Computed values

Within r²SCAN+rVV10, Rb<sub>2</sub>Be<sub>2</sub>PtSe<sub>4</sub> (space group No. 36) (spin-unpolarized) is found to have an energy of formation of -0.99 eV per atom.

Within r2SCAN, KOsO3 (space group Pm-3m) is found to have an energy of formation of -1.44 eV per atom.

Th<sub>2</sub>CoSi<sub>3</sub> (space group No. 191) was studied in r2SCAN, where its energy of formation equals -0.79 eV per atom.

When NiP2 (C2/c) is measured, the formation enthalpy is -129 kJ/mol (powder, thermochemical tables). Within PBE, nickel diphosphide (NiP<sub>2</sub>) (space group No. 62) is found to have an energy of formation of -0.35 eV per atom.

AcC<sub>9</sub> (space group No. 164) was studied in r²SCAN+rVV10, where its energy of formation equals -0.09 eV per atom.

Within r²SCAN+rVV10, Cs<sub>2</sub>CdPdF<sub>6</sub> (space group No. 225) is found to have an energy of formation of -2.46 eV per atom.

Measurements on VO2 (P21/c) find a formation enthalpy of -714.1 kJ/mol (298 K). vanadium dioxide (VO<sub>2</sub>) (space group No. 12) was studied in PBE, where its energy of formation equals -2.36 eV per atom.

Within r2SCAN, Sc<sub>4</sub>Ru<sub>7</sub>SiAs<sub>5</sub> (space group No. 107) is found to have an energy of formation of -0.87 eV per atom.

Sr<sub>3</sub>LaP<sub>3</sub> (space group No. 5) was studied in r2SCAN, where its energy of formation equals -1.44 eV per atom.

Within r²SCAN+rVV10, PrLuSe3 (space group Cmcm) is found to have an energy of formation of -2.18 eV per atom.

CsLiCdS2 (space group P3m1) was studied in r2SCAN, where its energy of formation equals -1.21 eV per atom.

Cs<sub>2</sub>SrH<sub>4</sub> (space group No. 139) was studied in r2SCAN, where its energy of formation equals -0.42 eV per atom.

TlPbVS<sub>4</sub> (space group No. 23) was studied in PBE, where its energy of formation equals -0.63 eV per atom.

NaZnAuO<sub>2</sub> (space group No. 129) was studied in HSE06, where its energy of formation equals -0.77 eV per atom.

Cr<sub>7</sub>Se<sub>9</sub>Cl<sub>3</sub> (space group No. 1) was studied in r2SCAN, where its energy of formation equals -0.95 eV per atom.

Measurements on YSb (NaCl type, Fm-3m) find a formation enthalpy of -53 kcal/mol. yttrium antimonide (YSb) (space group No. 194) was studied in r²SCAN+rVV10, where its energy of formation equals -1.36 eV per atom.